Calculated properties

When the (010) surface of Y6C2NTe3 [C2/m] (11.3 Å film) is calculated with HSE06, the calculated energy gap is 0.0 eV.
We ran HSE06 on SrAu6Ge [R-3m] and found that its calculated energy gap is 0.0 eV.
We ran HSE06 on Ba2SrFe2SnO9 [P-3m1] and found that its calculated energy gap is 0.0 eV.
When the (010) surface of FeAsSe [P21/c] (14.5 Å film) is calculated with HISS, the calculated energy gap is 0.3 eV. Experimentally, bulk FeAsSe (P21/c) has a band gap of 0.6 eV (Arrhenius slope of resistivity).
We ran r2SCAN+rVV10 on Ge2SnF8 [C2/m] and found that its calculated energy gap is 3.8 eV.
When RuPd5GeSi2 [Amm2] is calculated with HSE06, the calculated energy gap is 0.0 eV.
We ran HSE06 on PdNb2Te4Se2 [Cm] and found that its calculated energy gap is 0.0 eV.
When a MgBe2P2(10-11) slab [P-3m1] (14.0 Å film) is calculated with HSE06, the calculated energy gap is 1.6 eV.
When Mg4FeRh5 [P4/mmm] is calculated with HISS, the calculated energy gap is 0.0 eV.
We ran HSE06 on Sn [P43212] and found that its calculated energy gap is 0.5 eV. In experiments on Sn (Fd-3m), the band gap is 0 eV (at an unstated temperature).
We ran HSEsol on a GaAl4P4As(010) slab [Cm] (5.8 Å film) and found that its calculated energy gap is 1.0 eV.
We ran HSE06 on a Ti6Ir5(010) slab [Cmmm] (12.7 Å film) and found that its calculated energy gap is 0.0 eV.
We ran HSE06 on La4Cu8As5P [C2] and found that its calculated energy gap is 0.0 eV.
When Cd3Pb2Sn3S8 [Pmm2] is calculated with HSE06, the calculated energy gap is 0.0 eV.
When the (010) surface of Mg2HgS3 [Fdd2] (12.1 Å film) is calculated with SCAN+rVV10, the calculated energy gap is 2.4 eV.
We ran HSE03 on Nb2VRu6Zn3 [Immm] and found that its calculated energy gap is 0.0 eV.
We ran HSE06 on an Ir2Si(001) slab [Pnma] (3.8 Å film) (remark: doubtful) and found that its calculated energy gap is 0.3 eV.
We ran HSE06+D3(BJ) on a two-dimensional (2D) nanosheet of 2H-vanadium(IV) selenide [P63/mmc] (3 layers) (remark: doubtful) and found that its calculated energy gap is 0.5 eV.
When UCuSb2 [P4/nmm] is calculated with r2SCAN, the calculated energy gap is 0.0 eV.
We ran LDA on Y4ZnC2Bi [P-6m2] and found that its calculated energy gap is 0.0 eV.
When the (11-20) surface of LaAuGe [P-6m2] (8.8 Å film) is calculated with r2SCAN+SOC, the calculated energy gap is 0.0 eV.
When a Sr3PdSn3Bi2(10-10) slab [P-62m] (7.1 Å film) is calculated with HSE06, the calculated energy gap is 0.0 eV.
We ran HSEsol on a VInF3(110) slab [C2/m] (11.1 Å film) and found that its calculated energy gap is 0.0 eV.
When MnFe2F8 [I-42m] is calculated with HSE06 (remark: not the ground state), the calculated energy gap is 3.1 eV.